First-principles data

compound  space group  system  measured  theory  remark  result
ordered Si0.25Ge0.75  P-4m2  As_Si defect, 1 in 8  -  PBE  doubtful: it includes the strain energy of another functional's geometry  energy of substitution 0.45 eV
NbBi  I4_1md  -  -  PBE  -  mean atomic volume 23.2 Å3/atom
ordered WSe1.25S0.75  Cm  P_Se defect (site 3 of 5), 1 in 10  -  PBE  -  theoretical largest eigenvalue gap in the neighborhood of the Fermi level 0.632 eV; theoretical energy gap between occupied and unoccupied states 0.000 eV
ordered Cd0.5Hg0.5BeS2 (11-20)  P3m1  9.3 Å film  -  PBE0@PBE  -  theoretical direct band gap 3.274 eV
IrPtGeSi  Pmc21  neutral N interstitial, 32-atom cell, from the pure elements  -  optB88-vdW  doubtful: it includes the strain energy of another functional's geometry  defect formation energy 2.70 eV
sinoite (disilicon dinitride oxide)  -  -  -  WC  -  direction-averaged hole mass mh (harmonic mean) 2.321 m_0
ordered SnS1.5Te0.5  R-3m  neutral V_S defect, 24-atom cell  -  PBEsol  -  mean outward displacement of first-shell atoms from the defect site 0.101 angstrom; maximum displacement of a host atom from its unrelaxed position 0.556 angstrom
TiPtGe2 (100)  Pmn2_1  3.7 Å film  -  PBEsol  -  γ_surf 1.43 J m-2
BaNCSCl  P2_1/m  -  -  PET-OMat-S (machine-learned potential)  -  formation energy per atom -1.22 eV atom⁻¹
zinc-blende SiGe  F-43m  (110) surface, 9.8 Å film, hydrogen-capped  -  PBEsol  -  valence band maximum below the vacuum level 4.49 eV
Nb2CN  P3m1  -  -  PBE  -  lattice parameter a 3.296 angstrom; lattice parameter c 5.823 angstrom; density 6.422 g/cc; ⟨dNN⟩ 2.031 angstrom; shortest interatomic distance d_min 2.031 angstrom
CrF3  R-3c  H substituting for F, 1 in 24  -  PBE  -  total magnetic moment per cell 24 μB; maximum atom-resolved spin moment 2.844 μB
RhPtO4 (010)  Cmmm  12.8 Å film  -  PBEsol  -  vacuum work function 6.62 eV
ordered In0.25Ga0.75Se0.75S0.25  P3m1  -  -  r2SCANh+D4  -  theoretical largest eigenvalue gap in the neighborhood of the Fermi level 1.478 eV; theoretical energy gap between occupied and unoccupied states 1.478 eV
ordered Zr0.75Hf0.25O2  Amm2  neutral V_O defect (site 6 of 6), 24-atom cell, from the pure elements  -  PBE  -  defect formation energy 5.85 eV
NiCoPtAl3 (110)  P4mm  8.1 Å film  -  PET-OMat-S (machine-learned potential)  -  γ_surf 1.59 J m-2
PbF4  I4/mmm  sheet, 3 layers  -  PBE+D3(BJ)  -  valence band maximum below the vacuum level 10.58 eV
ordered NaCl0.5Br0.5 (11-20)  R-3m  10.4 Å film  -  PBEsol  -  valence band maximum below the vacuum level 6.04 eV
CaGa2GeTe  P6_3mc  -  -  PBE  -  lowest optical-branch frequency at the BZ center (negative for an imaginary mode) 30.58 cm-1
calcium fluoride (010)  Pnma  8.9 Å film  -  HSE06@PBE  -  electron affinity χ 0.94 eV
SrNi2As2  -  (101)-oriented film, about 8 Å thick (on the ordered crystal's own axes), with Ge for the outermost As  -  LDA  -  vacuum work function 4.58 eV
beta-silicon nitride (0001)  -  7.3 Å film  Si3N4 (amorphous): electron affinity = 2.1 eV  r2SCAN  -  electron affinity χ 3.64 eV
Ta4Nb4SiCN4  C222  -  -  MACE-MPA-0 (machine-learned potential)  -  formation energy per atom -0.62 eV atom⁻¹
Sb2SeTe2 (010)  C2/m  6.3 Å film  -  PET-MAD-S 1.6+D3(BJ) (machine-learned potential)  -  γ_surf 0.43 J m-2
sodium lutetium sulfide  R-3m  -  a = 3.887, c = 19.706 Å (diffraction)  PBEsol  -  lattice parameter a 3.852 angstrom; lattice parameter c 19.76 angstrom
ordered LuTa0.5Nb0.5O4  P2  Br_O defect (site 1 of 4), 1 in 16  -  PBE  -  energy of substitution 5.84 eV
Li3AgCl3Br  I4mm  (100) surface, 7.8 Å film  -  HSE03  -  theoretical energy band gap 4.04 eV
ReWS4  Pm  -  -  PBE+D3(BJ)  -  formation energy per atom -0.69 eV atom⁻¹
Li2TaSbN4  C2/m  (010) surface, 4.6 Å film  -  PET-OMAD-S (machine-learned potential)  -  γ_surf 2.18 J m-2
ordered NiCuAl0.5In1.5  I4mm  -  -  PBE  -  electronic density of states near the Fermi level (within about 0.4 eV) 0.276 states/eV per atom; ΔE_mix vs. P4/mmm NiCuAl2 and P4/mmm NiCuIn2 30.46 meV/atom
Mg3ZnCd2Te6 (010)  Cm  6.8 Å film  -  PBEsol  -  valence band maximum below the vacuum level 5.41 eV
TaWGe2Si2 (100)  C2/m  16.4 Å film  -  PBEsol  doubtful: it includes the strain energy of another functional's geometry  γ_surf 1.99 J m-2